DFT-PBE predicts that CdPbSSe [R3m] (+1.6% biaxial strain in the (0001) plane) has an E_strain of 3.273 meV per atom and a mean in-plane stress σ∥ (positive = tensile) of 1.321 GPa.
DFT-PBE predicts that monoclinic In5BN6 [Cm, No. 8] has a mean B-site bond distance (CN = 4) of 1.788 angstrom.
DFT (LDA) gives ZnSiN2 [P3m1] a conduction-band effective mass of 0.31 m0.
PET-OMat-S (machine-learned potential) gives orthorhombic YScAlN3 [Imm2, No. 44] (under biaxial strain of -3% in the (010) plane, other dimensions fixed) an E_strain of 33.85 meV per atom and a mean in-plane stress σ∥ (positive = tensile) of -16.89 GPa.
DFT-r2SCAN gives AgCl [F-43m] (remark: doubtful: it includes the strain energy of another functional's geometry) an energy relative to the rock-salt phase of 54.03 meV per atom.
DFT (LDA) predicts that trigonal ordered Sc0.5Ga0.5N [P3m1, No. 156] (under biaxial strain of +4.5% in the (11-20) plane, other dimensions fixed) (remark: doubtful) has a hole conductivity effective mass (directional harmonic mean) of 0.982 m0.
SevenNet-l3i5 (machine-learned potential) predicts that tetragonal Mg3In2O5F2 [I4/mmm, No. 139] (remark: without LO-TO splitting) has an ω_max(Γ) of 700 cm⁻¹.
r²SCAN+rVV10 gives SrCaZr2O6 [Cmmm] (on the lattice of BaCaZr2O6) a calculated smallest valence-to-conduction band gap at the same k-point of 3.888 eV.
PET-MAD-S 1.6 (machine-learned potential) predicts that SnAl2 [P-3m1] has an arithmetic mean of the Voigt and Reuss shear moduli of 6.09 GPa, a Young's modulus (Voigt–Reuss–Hill average) of 17.71 GPa, an elastic constant C11 of 77.32 GPa, an elastic constant C12 of 53.80 GPa, an elastic constant C13 of 53.48 GPa and an elastic constant C33 of 96.86 GPa.
DFT-r2SCAN gives In4AlP2Sb3 [Imm2] (+1% biaxial strain in the (001) plane) an average volume per atom of 30.2 Å³/atom.
DFT-PBE gives double perovskite barium iron molybdenum oxide (under 4.5 GPa) a net spin moment of 0.40 μB per atom. Measurements on Ba2FeMoO6 (Fm-3m) at ambient pressure find a saturation moment per atom of 0.36 μB (powder, SQUID magnetometry).
PET-MAD-S 1.6 (machine-learned potential) gives monoclinic lithium metaborate [P2_1/c, No. 14] (under biaxial strain of -1.5% in the (001) plane, other dimensions fixed) an E_strain of 3.789 meV per atom and a mean in-plane stress σ∥ (positive = tensile) of -4.471 GPa.
DFT-PBEsol gives trigonal Ba2TiVS6 [P-3m1, No. 164] (+1.5% isotropic strain within the (11-20) plane) (remark: doubtful) a DOS within ~0.2 eV of EF of 0.305 states/eV per atom.
DFT-PBEsol gives monoclinic ordered Hf0.25Ti0.75O2 [Cm, No. 8] (+2.4% isotropic strain within the (001) plane) a hole conductivity effective mass (directional harmonic mean) of 1.374 m0 and a mean in-plane stress σ∥ (positive = tensile) of 6.370 GPa.
DFT-PBE predicts that trigonal PtCu5 [P-3m1, No. 164] has a DOS within ~0.2 eV of EF of 0.334 states/eV per atom.
HSE06@PBE gives CdI2-type hafnium(IV) sulfide ([1-100] axis strained uniaxially by +1%) a calculated E_gap of 1.75 eV. In the lab, unstrained HfS2 (P-3m1) shows a band gap of 1.96 eV.
DFT-PBEsol predicts that monoclinic CuCo2 [C2/m, No. 12] has a calculated density of 9.399 g/cm3, an average nearest-neighbor distance of 2.420 angstrom, a length of lattice vector a of 10.75 angstrom, a unit cell dimension b of 2.465 angstrom, a length of lattice vector c of 4.962 angstrom and a conventional-cell β of 102.9 °.
MACE-MPA-0 (machine-learned potential) predicts that Ti3VO8 [Cm] has an arithmetic mean of the Voigt and Reuss shear moduli of 55.24 GPa, a Young's modulus (Voigt–Reuss–Hill average) of 148.3 GPa, a Poisson's ratio (Hill) of 0.342, a polycrystalline longitudinal sound velocity of 7.949 km s⁻¹, a polycrystalline transverse sound velocity of 3.893 km s⁻¹ and a ΘD (elastic) of 564.8 K.
DFT-HSE06 predicts that MgCdTe2 [I-42d] has a calculated smallest valence-to-conduction band gap at the same k-point of 2.393 eV.
DFT-HSE06 gives rhombohedral Tl3SbO3 [R3m, No. 160] a calculated E_gap of 1.69 eV.
HSEsol gives TiO2 [P6222] a calculated smallest valence-to-conduction band gap at the same k-point of 4.922 eV. Measurements on TiO2 (anatase, I41/amd) find a smallest direct gap of 3.5 eV.
DFT-r2SCAN predicts that corundum-type gallium sesquioxide ([0001] axis strained uniaxially by -2%) has a conduction-band effective mass of 0.25 m0. Measurements on Ga2O3 (alpha (corundum, rhombohedral), R-3c) find an electron mass of 0.316 m_e (film, along c, infrared ellipsometry).
DFT-PBEsol predicts that B8 magnesium telluride has a calculated E_gap of 0.83 eV. When MgTe (phase not stated) is measured, the band gap is 3.49 eV.
DFT (LDA) gives tetragonal ordered In0.75Ga0.25Se [I-42m, No. 121] (with the lattice vectors of In3GaTe4) (remark: without LO-TO splitting) an ω_max(Γ) of 236 cm⁻¹.